{"compound": "beta-Cu2HgI4", "space_group": "I-42m", "system": "(101) surface, 16.7 Å film", "method": "PBE", "surface energy σ [J/m^2]": 0.1}
{"compound": "Se4 Sn1 Zr1", "space_group": "P2/m, no. 10", "system": "nanosheet, 2 ML", "method": "optB88-vdW", "DOS within ~0.2 eV of EF [states/eV per atom]": 0.229}
{"compound": "Ag3 Pt1", "space_group": "Pm-3m, no. 221", "system": "(111) surface plane, 4.6 Å thick layer", "method": "PBE", "remark": "doubtful: it includes the strain energy of another functional's geometry", "surface energy σ [J/m^2]": 0.9}
{"compound": "Al5 As2 In1 P4", "space_group": "Cm, no. 8", "method": "PBEsol", "density [g/cm³]": 3.287, "avg. NN distance rNN [Å]": 2.400, "a-axis length [Å]": 14.69, "unit cell dimension b [Å]": 3.960, "cell length c [Å]": 9.440, "lattice angle β of the conventional cell [°]": 105.6}
{"compound": "Nb1 Se4 V1", "space_group": "P2_1/c, no. 14", "system": "(001) surface plane, 11.5 Å thick layer", "method": "HSE06", "remark": "doubtful: this k-mesh is coarse for a metal", "work function [eV]": 5.2}
{"compound": "C1 Hf4 N1", "space_group": "Cmmm, no. 65", "system": "(100) surface plane, 7.6 Å thick layer", "method": "LDA", "DOS within ~0.2 eV of EF [states/eV per atom]": 0.740}
{"compound": "ScTaC2", "space_group": "R-3m", "system": "(11-20) surface, 6.3 Å film", "method": "PBEsol", "DOS within ~0.2 eV of EF [states/eV per atom]": 0.203}
{"compound": "dibarium nitride", "space_group": "R-3m, no. 166", "system": "(10-11) surface plane, 10.1 Å thick layer", "method": "rev-vdW-DF2", "calculated electronic band gap [eV]": 0.0, "experiment": "bulk Ba2N (R-3m): band gap = 0 eV (metallic, no gap)"}
{"compound": "β-silicon nitride", "space_group": "P6_3/m, no. 176", "system": "(0001) surface plane, 7.3 Å thick layer", "method": "PBE0@PBE", "ionization potential (IP) [eV]": 7.1}
{"compound": "O'3-NaNiO2", "space_group": "C2/m", "system": "(100) surface, 10.0 Å film", "method": "r²SCAN", "conduction band minimum below the vacuum level [eV]": 5.6}
{"compound": "cuprite cuprous oxide", "system": "(111) surface plane, 9.9 Å thick layer", "method": "HSE06", "calculated electronic band gap [eV]": 1.8, "experiment": "bulk Cu2O (cuprite, Pn-3m): band gap = 2.06 eV"}
{"compound": "C1 Hf1 N2 Ti2", "space_group": "Imm2, no. 44", "system": "neutral Hf vacancy defect, 30 atoms per supercell", "method": "r²SCAN", "DOS within ~0.4 eV of EF [states/eV per atom]": 0.274}
{"compound": "ordered MgCl1.5Br0.5", "space_group": "P-6m2, no. 187", "system": "(11-20) surface plane, 10.8 Å thick layer", "method": "HSE03", "conduction band minimum below the vacuum level [eV]": 3.3}
{"compound": "germanium-IV", "method": "PBE", "cell volume per atom [A^3/atom]": 22, "experiment": "Ge (Fd-3m): volume = 22.64 Å³/atom (298 K, diffraction)"}
{"compound": "low quartz (silica)", "system": "(0001) surface plane, 9.1 Å thick layer", "method": "PBEsol+D3", "calculated electronic band gap [eV]": 3.9, "experiment": "bulk SiO2 (quartz, P3121): band gap = 9.0 eV (approximate)"}
{"compound": "AuAl", "space_group": "P21/m", "method": "PET-OMAD-S (machine-learned potential)", "ΔHf [eV per atom]": -0.4, "experiment": "AuAl (phase not stated): formation enthalpy = -77.4 kJ/mol (assumed ordered)"}
{"compound": "rock-salt HfN", "space_group": "Fm-3m", "system": "neutral H interstitial, 32-atom cell", "method": "PBEsol", "DOS within ~0.4 eV of EF [states/eV per atom]": 0.278}
{"compound": "ordered W0.25Mo0.75C", "space_group": "Imm2, no. 44", "system": "(100) surface plane, 4.3 Å thick layer", "method": "PBEsol", "calculated electronic band gap [eV]": 0.0}
{"compound": "S2 Se2 Ta3", "space_group": "Cm, no. 8", "method": "PBE", "remark": "doubtful: the cell and its end members may not have kept one structure", "mixing energy relative to Ta3S4 and Ta3Se4 in the C2/m structure [meV atom⁻¹]": 12.43}
{"compound": "anti-CdI2-type Ti2O", "space_group": "P-3m1", "system": "(10-10) surface, 7.7 Å film", "method": "r²SCAN", "surface energy σ [J/m^2]": 2.9}
{"compound": "Bi2 Ge1 Te4", "space_group": "R-3m, no. 166", "system": "nanosheet, 2 ML", "method": "PBEsol", "calculated electronic band gap [eV]": 0.6, "experiment": "bulk Bi2 Ge1 Te4 (R-3m): band gap = 0.2 eV"}
{"compound": "pyrite-type iridium oxide", "system": "(110) surface plane, 6.9 Å thick layer", "method": "r²SCAN", "work function [eV]": 5.3}
{"compound": "WSSe", "space_group": "R3m", "system": "sheet, 3 layers", "method": "PBE+D3(BJ)", "harmonic mean of the directional hole effective masses [mₑ]": 0.899}
{"compound": "alpha-bismuth selenide", "method": "LDA (VWN)", "remark": "doubtful: the gap is so narrow that the bands may be crossed or inverted", "calculated electronic band gap [eV]": 0.0, "experiment": "band gap = 0.27 eV (tetradymite, 298 K)"}
{"compound": "gallium(II) sulfide", "system": "Te atom occupying a S lattice site in a sheet, 1 of 18 replaced", "method": "PBE", "energy of substitution [eV]": 0.8}
{"compound": "Nb1 Ni1 Si1", "space_group": "F-43m, no. 216", "system": "Co atom occupying a Ni lattice site, 25% Co-doped", "method": "r²SCAN", "DOS within ~0.4 eV of EF [states/eV per atom]": 0.656}
{"compound": "LiBeAs", "space_group": "P4/nmm", "method": "vdW-DF-C09", "remark": "doubtful: the cell isn't fully relaxed", "cell volume per atom [A^3/atom]": 14, "experiment": "volume = 14.57 Å³/atom (diffraction)"}
{"compound": "Co1 Mn1 Sb4", "space_group": "P2/m, no. 10", "system": "(110) surface plane, 5.7 Å thick layer", "method": "PBEsol", "work function [eV]": 4.4}
{"compound": "chalcopyrite CuGaTe2", "space_group": "I-42d", "system": "Se substituting for Te, 1 in 16", "method": "r²SCAN", "energy of substitution [eV]": -0.3}
{"compound": "Mo1 Si6 W2", "system": "(100)-oriented slab, ~12 Å thick ({112} of the parent tetragonal lattice)", "method": "RPBE", "DOS within ~0.2 eV of EF [states/eV per atom]": 0.324}
{"compound": "ordered W0.25Mo0.75S2", "space_group": "P-6m2, no. 187", "system": "Nb atom occupying a W lattice site, 1 of 4 replaced", "method": "MACE-MPA-0+D3(BJ) (machine-learned potential)", "energy of substitution [eV]": -0.3}
{"compound": "TiNbCN", "space_group": "P4/mmm", "method": "PBE", "a-axis length [Å]": 3.102, "cell length c [Å]": 4.366}